{"formula": "Ag4Pd2Ba(100) surface", "sg": "#139", "case": "10.5 Å slab", "xc": "SG4", "remark": "doubtful: it includes the strain energy of another functional's geometry", "surface energy σ [J/m^2]": 0.90}
{"formula": "Mg2SrP2(11-20) surface", "sg": "#164", "case": "8.6 Å slab", "xc": "r2SCAN meta-GGA", "CBM depth below vacuum [eV]": 2.42}
{"formula": "CuKFCl2(100) surface", "sg": "#140", "case": "10.5 Å slab", "xc": "HSE06 hybrid DFT", "calculated VBM–CBM gap [eV]": 0.00}
{"formula": "Pt2TiS2Se4", "sg": "#164", "case": "neutral missing Se atom (site 2 of 2), pure-element reservoirs, 36-atom supercell", "xc": "r2SCAN+D3(BJ)", "formation energy E_f [eV]": 2.00}
{"formula": "Ni4PdLa", "sg": "#65", "case": "neutral missing Ni atom (8-fold site), 36-atom supercell", "xc": "r2SCAN meta-GGA", "mean density of states in a window of roughly ±0.4 eV centred on EF [states/eV per atom]": 0.906, "spin polarization ratio near the Fermi energy [%]": -56.67, "total spin magnetic moment of the cell [μ_B]": 9.948, "largest atomic spin magnetic moment [μ_B]": 0.603}
{"formula": "hexagonal GaTe", "case": "Si substitutional on Te, 6.25% Si substitution", "xc": "HSE06+D3(BJ)", "calculated largest eigenvalue gap in the neighborhood of the Fermi level [eV]": 0.793, "calculated electronic gap between occupied and empty levels [eV]": 0.793, "lab value": "GaTe (P63/mmc): smallest direct gap = 1.45 eV (film, optical transmission)"}
{"formula": "ordered Sn0.125Ge0.125Si0.75", "sg": "#25", "case": "neutral missing Ge atom, 32-atom supercell", "xc": "optB86b-vdW", "calculated electronic gap between occupied and empty levels [eV]": 0.000}
{"formula": "Heusler InAu2Ho(110) surface", "case": "4.9 Å slab", "xc": "r2SCAN meta-GGA", "remark": "doubtful: the cells may be in different spin or electronic states, so their differences needn't come from the stated change", "net magnetization [μB/atom]": 0.89}
{"formula": "CuSrBaSb", "sg": "#216", "xc": "revPBE0", "strong-absorption onset (α = 10 μm⁻¹) [eV]": 1.549, "spectral reflectance at 589 nm [%]": 76.05, "refractive index at 589 nm": 1.566, "Im(ñ) at 589 nm": 4.423, "refractive index at 193 nm": 1.225, "Im(ñ) at 193 nm": 2.017}
{"formula": "Zn3Y(001) surface", "sg": "#62", "case": "5.0 Å slab", "xc": "BEEF-vdW", "mean density of states in a window of roughly ±0.2 eV centred on EF [states/eV per atom]": 0.974}
{"formula": "Cu4SrAs2", "sg": "#136", "case": "Zn substitutional on Cu, 1 out of 16", "xc": "PET-OMat-S (machine-learned potential)", "substitution energy E_sub [eV]": -0.09}
{"formula": "ordered Ga0.75Al0.25Se", "sg": "#156", "case": "Bi substitutional on Se (site 5 of 8), 1 out of 24", "xc": "OFR2", "remark": "doubtful", "calculated largest eigenvalue gap in the neighborhood of the Fermi level [eV]": 0.504}